Computed values

As1 Pd5 Pt1 in #123 was studied in PET-MAD-S 1.6 (machine-learned potential), where its average volume per atom equals 15.7 Å³ per atom. Within SevenNet-l3i5 (machine-learned potential), Ba3Mg2As4 in C2/m is found to have an average volume per atom of 30.4 Å³ per atom. Hg2 Mg1 O3 in #1 was studied in rev-vdW-DF2, where its average volume per atom equals 14.4 Å³ per atom. Within HSE12, Al5 Co1 Cu1 Ni1 Pt2 in #38 is found to have an average volume per atom of 13.3 Å³ per atom. Fe3 Ta2 Zr1 in #123 was studied in SevenNet-l3i5 (machine-learned potential), where its average volume per atom equals 14.9 Å³ per atom. Within PBEsol, Na1 Rb1 S2 Zn1 in #15 is found to have an average volume per atom of 25.0 Å³ per atom. Within PBEsol, Co1 Cu2 Ni2 in #5 is found to have an average volume per atom of 10.7 Å³ per atom. Al1 Cu1 Ga1 Li1 Se4 in #82 was studied in PBEsol, where its average volume per atom equals 21.9 Å³ per atom. Hg1 Yb1 in #221 was studied in r²SCAN, where its average volume per atom equals 25.4 Å³ per atom. In experiments on Hg1 Yb1 (Pm-3m), the volume is 26.05 Å³/atom (diffraction). Within r²SCAN, PdPtSi4 in Fdd2 is found to have an average volume per atom of 15.9 Å³ per atom. Within PET-OMat-S (machine-learned potential), Mo1 Nb1 Si1 in #189 is found to have an average volume per atom of 15.6 Å³ per atom. Within r²SCAN+D3(BJ), SbP3S6 in Pmc21 is found to have an average volume per atom of 21.6 Å³ per atom.